Calculated properties

With HSE06, we obtain for a (110)-oriented surface of tetragonal YScInN3 (space group I4mm) (4.7 Å thick layer) an ionisation energy of 4.12 eV.
Calculations on the neutral I vacancy (V_{I}) in rhombohedral Y2GeI2 (space group R-3m) (supercell size: 35 atoms) with r2SCAN+D3(BJ) yield a calculated largest eigenvalue gap in the neighborhood of the Fermi level of 0.466 eV and a calculated ε(lowest unoccupied) − ε(highest occupied) of 0.000 eV.
With PBE+D3(BJ), we obtain for monoclinic Bi2Sb2Se3Te3 (space group Pm) (remark: doubtful: the gap is so narrow that the bands may be inverted) a conduction-band effective mass of 0.17 m₀.
With WC, we obtain for K2Au8SnGe3 (space group Fmm2) (remark: doubtful: it includes the strain energy of another functional's geometry) a ΔE_mix vs. I4/mcm KAu4Sn2 and I4/mcm KAu4Ge2 of 3.212 meV/atom.
With PBEsol, we obtain for orthorhombic magnesium silicon nitride (space group Pna2_1) a mass per unit volume of 3.132 g cm⁻³, an average distance from each atom to its closest neighbor of 1.827 angstrom, a cell parameter a of 5.277 angstrom, a unit cell dimension b of 6.470 angstrom, a unit-cell edge length c of 4.994 angstrom and a mean Si–neighbor distance (4 nearest neighbors) of 1.753 angstrom. As measured, MgSiN2 (Pna21) has a density of 3140 kg/m³, or 3.14 g/cm³ (ceramic, 300 K) and a = 5.272, b = 6.473, c = 4.986 Å (300 K, time-of-flight neutron powder diffraction, on the paper's own axes).
Calculations on neutral interstitial Cu (Cu_{i}) in tetragonal CaPbMo2O8 (space group I-4) (24-site supercell, all Δμ = 0 relative to the elemental phases) with r2SCAN yield a defect formation energy of 3.14 eV.
With optB88-vdW, we obtain for a (11-20)-oriented surface of hexagonal AlHfN2F (space group P-6m2) (11.6 Å thick layer) a calculated lowest direct bandgap of 0.521 eV.
With revPBE+SOC, we obtain for neutral antisite Zr on the Nb sublattice (Zr_{Nb}) in hexagonal ZrNb3B8 (space group P6/mmm) (24-site supercell, all Δμ = 0 relative to the elemental phases) (remark: doubtful: it includes the strain energy of another functional's geometry) a defect formation energy of -0.76 eV.
Calculations on a neutral Sb vacancy in Al4SbAs3 (space group P-43m) (32-atom cell) with PBE yield a largest single-site spin moment (m_max) of 0.039 μB.
Calculations on orthorhombic ordered Ga0.8Al0.2P (space group Imm2) with HSE06@PBE yield a calculated bandgap energy of 2.30 eV.
With HSE06@PBE, we obtain for a (10-10)-oriented surface of trigonal CsTlI2 (space group P-3m1) (4.5 Å thick layer) a calculated bandgap energy of 3.54 eV.
Calculations on a (111)-oriented surface of fcc metallic rhodium (10.9 Å thick layer) with SevenNet-l3i5 (machine-learned potential) yield a surface energy of 1.58 J/m^2.
Calculations on a freestanding sheet of 1T-titanium ditelluride (1 monolayer) with PBE+D3(BJ) yield an average DOS within approximately ±0.2 eV of the Fermi level of 0.496 states/eV per atom.
Calculations on a P-on-Ge substitution (P_{Ge}) (site 1 of 3) in hexagonal ordered Ge0.75Si0.25 (space group P-6m2) (1 in every 24 substituted) with PBEsol yield a ΔE_sub of 0.22 eV.
With PBE, we obtain for a Se-on-P substitution (Se_{P}) in monoclinic ordered Ga0.5In0.5P (space group C2/m) (1 in every 18 substituted) a ΔE_sub of -0.99 eV.
Calculations on a (010)-oriented surface of monoclinic BaSeS (space group Cc) (9.8 Å thick layer) with HSE06@PBE yield a calculated bandgap energy of 2.18 eV.
Calculations on the neutral S vacancy (V_{S}) (site 2 of 4) in a sheet of HfZr2TaS8 (24-site supercell, all Δμ = 0 relative to the elemental phases) with PBE (remark: doubtful: it includes the strain energy of another functional's geometry) yield a defect formation energy of 2.91 eV.
Calculations on the (10-10) surface of PbCa2F6 (space group P-3m1) (10.3 Å film) with PET-MAD-S 1.6+D3(BJ) (machine-learned potential) yield a surface energy of 0.83 J/m^2.
With PBE, we obtain for a S-on-I substitution (S_{I}) in gamma-cuprous iodide (space group F-43m) (1 in every 16 substituted) a cell parameter a of 6.056 angstrom, a doped-site bond distance d_avg, averaged over the 4 nearest neighbours of 2.221 angstrom and a relative change in volume per atom of -2.625 %.
Calculations on a (10-10) film of ZrN (about 8 Å thick, with Ta for the outermost Zr) with r2SCAN yield a workfunction of 3.81 eV.
Calculations on a freestanding sheet of monoclinic VSn2S3Se3 (space group Cm) (1 monolayer) with PBE+D3(BJ) yield an average DOS within approximately ±0.2 eV of the Fermi level of 0.365 states/eV per atom, a spin polarization ratio near the Fermi energy of 69.90 % and a largest single-site spin moment (m_max) of 1.042 μB.
Calculations on tetragonal BaSr3F4Cl4 (space group I4mm) with PBE yield a conduction-band effective mass of 0.59 m₀.
With r2SCAN, we obtain for a Cd-on-Al substitution (Cd_{Al}) (4-fold site) in rhombohedral PtCuAl4 (space group R-3m) (1 in every 16 substituted) a ΔE_sub of 1.26 eV.
With PBE+D3, we obtain for a (11-20)-oriented surface of rhombohedral ordered AlP0.5As0.5 (space group R3m) (7.9 Å thick layer) an ionisation energy of 5.38 eV.